{"formula": "monoclinic Au3LuAs2", "sg": "C2/m", "xc": "PBEsol", "atomic volume [Å3/atom]": 19.6}
{"formula": "monoclinic BiO2", "sg": "C2/c", "lab value": "volume = 13.98 Å³/atom (diffraction)", "xc": "PBEsol", "atomic volume [Å3/atom]": 14.1}
{"formula": "orthorhombic GeH3Cl", "sg": "Cmc21", "case": "at 1 GPa", "xc": "HSE06+D3", "atomic volume [Å3/atom]": 15.1}
{"formula": "monoclinic Cu2KRb3Sb2", "sg": "Pm", "case": "-3.6% uniaxial strain along [100]", "xc": "PBEsol", "atomic volume [Å3/atom]": 33.9}
{"formula": "Mn3FeAl4", "sg": "P4/mmm", "xc": "MACE-MPA-0 (machine-learned potential)", "atomic volume [Å3/atom]": 12.9}
{"formula": "AlBiO3", "sg": "P-3m1", "xc": "PBEsol", "atomic volume [Å3/atom]": 12.4}
{"formula": "monoclinic GaIn5As2Sb4", "sg": "Pm", "case": "+1% uniaxial strain along [010]", "xc": "PET-OMAD-S (machine-learned potential)", "remark": "doubtful: this method may have relaxed the cell to another structure than the given one", "atomic volume [Å3/atom]": 25.1}
{"formula": "cubic K3ScF6", "sg": "Fm-3m", "xc": "PBEsol", "atomic volume [Å3/atom]": 17.8}
{"formula": "černýite (SnCdCu2S4)", "case": "+0.5% uniaxial strain along [100]", "xc": "HSE06", "atomic volume [Å3/atom]": 21.5}
{"formula": "MgTiRh4Zn2", "sg": "P4/mmm", "xc": "LDA", "atomic volume [Å3/atom]": 13.4}
{"formula": "C14H8Fe2N6O4S4", "sg": "P-1", "case": "at 6 GPa", "lab value": "C14H8Fe2N6O4S4 (P-1) at ambient pressure: volume = 12.81 Å³/atom (273 K, diffraction)", "xc": "rVV10", "remark": "doubtful: the cell isn't fully relaxed", "atomic volume [Å3/atom]": 10.2}
{"formula": "tetragonal InCs2I5", "sg": "P4/mmm", "xc": "HSE06", "atomic volume [Å3/atom]": 52.8}
{"formula": "cubic Ir3Hf", "sg": "Pm-3m", "lab value": "volume = 15.23 Å³/atom (diffraction)", "xc": "PBEsol", "atomic volume [Å3/atom]": 15.1}
{"formula": "orthorhombic KH2OCl", "sg": "Pmma", "xc": "PBEsol", "atomic volume [Å3/atom]": 18.1}
{"formula": "rhombohedral RhCoCl6", "sg": "R-3", "case": "at 12 GPa", "xc": "r²SCAN", "atomic volume [Å3/atom]": 16.5}
{"formula": "Ba3Y4O9", "sg": "R3", "xc": "PET-OMAD-S (machine-learned potential)", "atomic volume [Å3/atom]": 16.7}
{"formula": "monoclinic V2Ti2Si2C", "sg": "Cm", "case": "at 3 GPa", "xc": "PET-OMAD-S (machine-learned potential)", "atomic volume [Å3/atom]": 12.7}
{"formula": "AgCuBr6", "sg": "P312", "xc": "r²SCAN", "atomic volume [Å3/atom]": 25.6}
{"formula": "orthorhombic WScB2", "sg": "Amm2", "xc": "PBEsol", "atomic volume [Å3/atom]": 11.2}
{"formula": "tetragonal AuCs2H5", "sg": "I4mm", "xc": "PBEsol+D4", "atomic volume [Å3/atom]": 21.4}
{"formula": "tetragonal WNb5Si4", "sg": "P4/mmm", "xc": "r²SCAN", "atomic volume [Å3/atom]": 15.8}
{"formula": "tetragonal AlPrBaO4", "sg": "I4mm", "xc": "r²SCAN", "remark": "doubtful: the cell isn't fully relaxed", "atomic volume [Å3/atom]": 13.3}
{"formula": "tetragonal LiSbO2", "sg": "P4/nmm", "xc": "r2SCAN+D3(BJ)", "atomic volume [Å3/atom]": 12.8}
{"formula": "orthorhombic VCaO3", "case": "at 2 GPa", "xc": "PBEsol", "remark": "doubtful", "atomic volume [Å3/atom]": 10.4}
{"formula": "Ca2SiS4", "sg": "P21/m", "xc": "MACE-MPA-0+D3(BJ) (machine-learned potential)", "atomic volume [Å3/atom]": 21.5}
{"formula": "BaNiO3", "sg": "P63mc", "lab value": "volume = 13.20 Å³/atom (diffraction)", "xc": "BEEF-vdW", "atomic volume [Å3/atom]": 13.9}
{"formula": "L10 FeNi", "sg": "P4/mmm", "case": "-2.4% uniaxial strain along [001]", "lab value": "unstrained FeNi (P4/mmm): volume = 11.49 Å³/atom (diffraction)", "xc": "r2SCAN-L", "atomic volume [Å3/atom]": 11.1}
{"formula": "tetragonal Cr4ScC4", "sg": "I4/m", "case": "at 4 GPa", "xc": "PBEsol", "atomic volume [Å3/atom]": 9.8}
{"formula": "hexagonal Kr", "sg": "P63/mmc", "xc": "HSE06+D3", "remark": "doubtful: two programs disagree under rev-vdW-DF2", "atomic volume [Å3/atom]": 55.7}
{"formula": "Cu2Se3", "sg": "Immm", "xc": "HSE06", "atomic volume [Å3/atom]": 19.4}
{"formula": "rutile MgF2", "sg": "P42/mnm", "case": "+1% biaxial strain in the (110) plane", "lab value": "unstrained MgF2 (P42/mnm): volume = 10.88 Å³/atom (diffraction)", "xc": "LDA", "atomic volume [Å3/atom]": 10.9}
{"formula": "trigonal Li2Mg2Sr3As4", "sg": "P-3m1", "xc": "HSE06", "atomic volume [Å3/atom]": 24.3}